Computed values

HSE06, on the structure from r²SCAN+U run on La1 Mn1 O6 Sb1 Sr1 (Pc) finished: electronic contribution to the relative permittivity at the HSE06 level = 4.02
DD-r²SCANH with spin-orbit coupling run on Ga2 O7 Sb2 Sr1 (R32) finished: DD-r²SCANH direct–fundamental gap difference E_g,dir − E_g = 0.32 eV
r²SCAN+rVV10 run on Zn3In2Te6 (C2) finished: computed band gap = 1.4 eV
DFT (r2SCAN) run on chalcopyrite MgSiAs2 finished: enthalpy of formation = -0.4 eV atom⁻¹
anisotropic Eliashberg theory in r²SCAN run on HfTi2Al5 (I4/mmm) finished: T_c (anisotropic Eliashberg, r2SCAN) = 0.0 K
DFT (r2SCAN) run on Al1 Cd1 Cu1 Te3 (Cc) finished: enthalpy of formation = -0.5 eV atom⁻¹
hybrid DFT (HSE06) run on palmierite-type Ba3V2O8 finished: computed band gap = 5.5 eV; vs experiment: optical gap 4.0 eV (rhombohedral, fundamental absorption boundary, optical absorption)
DFT (r2SCAN) run on HfSnO4 (P2/c), temperature: 300, grain: 20 finished: lattice thermal conductivity κ_L in the c direction at 300 K from the phonon BTE with the r2SCAN functional = 17.95 W/mK
r²SCANh run on Mg2CdS3 (P-3m1) finished: total magnetic moment per atom = 0.0 μB/atom
DFT (r2SCAN) run on ordered BaGe2.5Si1.5O9 (P-6) finished: mass density = 4.43 g/cm3, energy relative to the most stable decomposition products = 12 meV atom⁻¹, E_coh per atom = 5.64 eV atom⁻¹
r²SCAN+rVV10 run on Ag2 K1 P1 S4 (I-42m) finished: computed band gap = 1.5 eV; vs experiment: band gap 2.92 eV (powder, optical absorption edge)
hybrid DFT (HSE06) run on CuZn2GaS4 (I-4), temperature: 300 finished: c-axis lattice thermal conductivity at 300 K from the Boltzmann transport equation with HSE06 = 14.58 W/mK
DFT (r2SCAN) run on Cu1 Ga1 Hg2 S4 (I-42m) finished: modulus of rigidity = 22 GPa, Young's modulus (Y) = 60 GPa
DFT (r2SCAN) run on O1 Se1 Zn2 (I-42d) finished: κ_L along a at 300 K (BTE, r2SCAN) = 10.84 W/mK, phonon thermal conductivity along b at 300 K from r²SCAN Boltzmann transport calculations = 10.84 W/mK, lattice thermal conductivity κ_L in the c direction at 300 K from the phonon BTE with the r2SCAN functional = 12.28 W/mK, phonon mean-free-path at a normalised accumulated thermal conductivity of 0.5 at 300 K (Peierls–Boltzmann equation, r²SCAN) = 93.9 nm, isotopically pure average lattice thermal conductivity at 300 K (r2SCAN, BTE) = 11.82 W/mK, proportion of heat-carrying phonon scattering due to four-phonon interactions in an r2SCAN BTE calculation at 300 K = 9.7 %
r²SCAN+rVV10 run on LiCaAs (Pnma), (210) surface finished: γ_surf = 0.9 J/m^2
r²SCAN+rVV10 run on O5 Ta1 V1 (P212121) finished: total magnetic moment per atom = 0.0 μB/atom
Boltzmann equation in r²SCAN+U run on Fe1 Mn1 O5 Y1 (Pbam) finished: off-diagonal share of the phonon thermal conductivity at 300 K in an r2SCAN+U BTE calculation = 5.43 %, r2SCAN+U BTE mode-averaged phonon linewidth normalized by frequency at 300 K = 1.41 %
DFT-PBEsol run on rock-salt HfC finished: K_0 = 249 GPa; vs experiment: bulk modulus 241 GPa (298 K)
phonons at Γ and the response to a field (r²SCAN) run on (C5H5NBr)(BF4) (C2/c) finished: zero-frequency dielectric constant ε(0) given to AMSET = 3.9, effective polar phonon energy = 19 meV
DFT (r2SCAN) run on Al6 Ca4 Cr1 O16 (I-4) finished: total magnetic moment per atom = 0.0 μB/atom
DFT (r2SCAN) run on Rh3 Te2 (Cmcm) finished: average volume per atom = 18 A^3/atom; vs experiment: volume 17.70 Å³/atom (diffraction)
hybrid DFT (HSE06) run on MgGeAs2 (I-42d), temperature: 100 finished: c-axis lattice thermal conductivity at 100 K from the Boltzmann transport equation with HSE06 = 69.54 W/mK
Boltzmann equation in r²SCAN run on Ba2 Cl1 F7 Zn2 (P21/m) finished: ⟨Γ/ω⟩ (phonon BTE, r2SCAN, 300 K) = 10.00 %
DFT (r2SCAN) run on O6 Sr3 U1 (P21/c) finished: K_0 = 102 GPa